Computed values

| Formula | Symmetry | Case | Theory | Remark | Result | experiment |
|---|---|---|---|---|---|---|
| cubic In$_2$SiCl$_6$ | Fm$\bar{3}$m, No. 225 | - | r2SCAN | - | clamped-ion permittivity ε$_∞$ computed with the r2SCAN functional 4.19 | - |
| cubic PuMnH$_8$ (plutonium manganese hydride) | Fm$\bar{3}$m, No. 225 | - | r2SCAN | - | volumetric mass density 7.72 g cm⁻³; cohesive energy per atom 2.57 eV per atom; DOS(E$_F$) 0.373 per eV per atom | - |
| KAgSe | P4/nmm | - | vdW-DF-cx | - | volume per atom 25.3 A^3/atom | volume = 25.84 Å³/atom (diffraction) |
| triclinic Cs$_5$BiSnTe$_3$ (cesium bismuth tin telluride) | P1, No. 1 | - | HSE06 | - | calculated smallest valence-to-conduction band separation at the same k-point 1.09 eV; volumetric mass density 3.99 g cm⁻³ | - |
| monoclinic NbTa$_5$CN$_2$ | Cm, No. 8 | - | r2SCAN | - | G-modulus 136 GPa; Young's modulus E 353 GPa | - |
| rhombohedral VTcF$_6$ (vanadium technetium fluoride) | R$\bar{3}$, No. 148 | - | PBE+U | - | largest atomic magnetic moment 2.12 μ_B; volume magnetization μ$_{0M}$ 0.00 T; energy of the lowest non-ferromagnetic order relative to the ferromagnetic state -126 meV per magnetic atom | - |
| cubic sodium hexafluorobismuthate | Fm$\bar{3}$m, No. 225 | - | r2SCAN | - | formation energy per atom -2.33 eV per atom | - |
| CsFe2AuO5 | Pmma | - | r2SCAN+U | - | volumetric mass density 5.68 g cm⁻³; energy relative to competing phases 115 meV atom⁻¹ | - |
| TiMnCo2H | Immm | - | r2SCAN | - | formation energy per atom -0.32 eV per atom | - |
| trigonal magnesium bismuthate | P$\bar{3}$1m, No. 162 | no spin | r2SCANh | - | calculated smallest valence-to-conduction band separation at the same k-point 1.84 eV; volumetric mass density 7.81 g cm⁻³ | Bi2MgO6 (P42/mnm): optical gap = 1.61 eV (diffuse reflectance) |
| rhombohedral HoLuS$_2$ (holmium lutetium sulfide) | R$\bar{3}$m, No. 166 | - | PBE | 4f moments left out | magnetization M 0.00 Bohr magnetons per atom | - |
| BaMg(CO3)2 | R-3c | - | HSE06 | - | calculated smallest valence-to-conduction band separation at the same k-point 6.28 eV | - |
| monoclinic KNiRuO$_4$ (potassium nickel ruthenium oxide) | Pm, No. 6 | - | r2SCAN+U | - | volume magnetization μ$_{0M}$ 0.12 T; energy of the lowest non-ferromagnetic order relative to the ferromagnetic state -115 meV per magnetic atom | - |
| SnRu2Se2Cl4 | C2/m | - | r2SCAN | - | volumetric mass density 5.01 g cm⁻³; cohesive energy per atom 3.48 eV per atom; DOS(E$_F$) 0.229 per eV per atom | - |
| hexagonal WBe$_4$C$_3$ (tungsten beryllium carbide) | P6$_3$/mmc, No. 194 | - | r2SCAN+rVV10 | - | calculated smallest valence-to-conduction band separation at the same k-point 0.70 eV | - |
| hexagonal AgI$_2$ (silver iodide) | P$\bar{6}$m2, No. 187 | - | PBE | - | volumetric mass density 5.42 g cm⁻³; energy relative to competing phases 53 meV atom⁻¹; cohesive energy per atom 1.85 eV per atom | - |
| perovskite MnPrO$_3$ | - | - | r2SCAN+U fit to orders, mean field | - | MFA Curie temperature from a fit to different magnetic orderings 615 K | - |
| tetragonal HfBi$_2$O$_4$F$_2$ | I4/mmm, No. 139 | - | HSE06 | - | formation energy per atom -2.35 eV per atom | - |
| orthorhombic Te$_2$SO$_7$ | Pmn2$_1$, No. 31 | - | r2SCAN | - | volumetric mass density 4.63 g cm⁻³; energy relative to competing phases 32 meV atom⁻¹; cohesive energy per atom 3.92 eV per atom | density = 4.61 g/cm³ (calculated from X-ray cell) |
| hexagonal MgSnF$_4$ (magnesium tin fluoride) | P6$_3$mc, No. 186 | - | PBE | - | formation energy per atom -2.83 eV per atom | - |
| tetragonal Fe$_2$MnAl intermetallic | I4/mmm, No. 139 | - | r2SCAN | - | volumetric mass density 6.35 g cm⁻³; energy relative to competing phases 79 meV atom⁻¹; cohesive energy per atom 4.14 eV per atom; DOS(E$_F$) 0.73 per eV per atom | - |
| orthorhombic LaLuSe$_3$ (lanthanum lutetium selenide) | Pnma, No. 62 | - | r2SCAN+rVV10 | - | magnetization M 0.00 Bohr magnetons per atom | - |
| hexagonal LiCrB$_4$ (lithium chromium boride) | P6/mmm, No. 191 | - | r2SCAN | - | compression modulus 144 GPa | - |
| orthorhombic GdPS | Pnma, No. 62 | - | PBE | - | largest atomic magnetic moment 6.90 μ_B; volume magnetization μ$_{0M}$ 0.00 T; absolute value of the spin polarization at E$_F$ 0.0 %; energy of the lowest non-ferromagnetic order relative to the ferromagnetic state -6 meV per magnetic atom | - |